DFT results

Sc$_{5}$Y$_{3}$O$_{4}$ (C2) was studied in LDA, where its density of states within about 0.4 eV of the Fermi level equals 0.763 states/eV per atom. Heusler InPd$_{2}$Gd (+2% biaxial strain in (001), no Poisson relaxation) was studied in HSE06, where its lowest optical phonon at the zone centre (negative if imaginary) equals 47.19 cm⁻¹. Within MACE-MPA-0 (machine-learned potential), GaBaLiSb$_{2}$ (I$\bar{4}$m2) is found to have a lowest optical phonon at the zone centre (negative if imaginary) of 53.61 cm⁻¹. Within HSE06+D3(BJ), 1T-NbTe$_{2}$ (uniaxially strained by -1.5% along [1$\bar{1}$00]) is found to have a volume of 23.8 Å³ per atom. Experiment gives unstrained NbTe2 (C2/m) a volume of 26.20 Å³/atom (diffraction). CuAu2Zn3 (P4/mmm) was studied in r2SCAN, where its lowest optical phonon at the zone centre (negative if imaginary) equals 53.58 cm⁻¹. SnCa$_{2}$S$_{3}$ (P$\bar{3}$m1) was studied in optB88-vdW (remark: without LO-TO splitting), where its highest zone-center phonon equals 299 cm⁻¹. TlCu$_{2}$BSe$_{4}$ (I$\bar{4}$) was studied in r2SCAN, where its volume equals 21.1 Å³ per atom. Ruddlesden–Popper Ti$_{2}$Sr$_{3}$O$_{7}$ (I4/mmm) ((001) in-plane biaxial strain of +1.6%) was studied in PBEsol, where its lowest optical phonon at the zone centre (negative if imaginary) equals -89.84 cm⁻¹, its mean electronic relative permittivity equals 5.412, its long-wavelength refractive index (mean over directions) equals 2.326 and its birefringence (extraordinary less ordinary index) equals -0.037. In experiments on unstrained Ti2Sr3O7 (I4/mmm), the electronic permittivity is 4.7 (powder, infrared reflectivity fit). ordered SbSeBr$_{0.5}$Cl$_{0.5}$ (Cm) was studied in LDA, where its formation energy equals -0.57 eV per atom. Within PBEsol, YLuVAsO8 (I-4m2) is found to have a formation energy of -2.77 eV per atom. Within HSE06, chalcopyrite MgSiN$_{2}$ is found to have a calculated smallest direct gap of 4.980 eV. Experimentally, MgSiN2 (Pna21) has a smallest direct gap of 6.35 eV (film, optical transmittance). SrPdTe (F-43m) was studied in QSGW, where its calculated smallest direct gap equals 1.143 eV.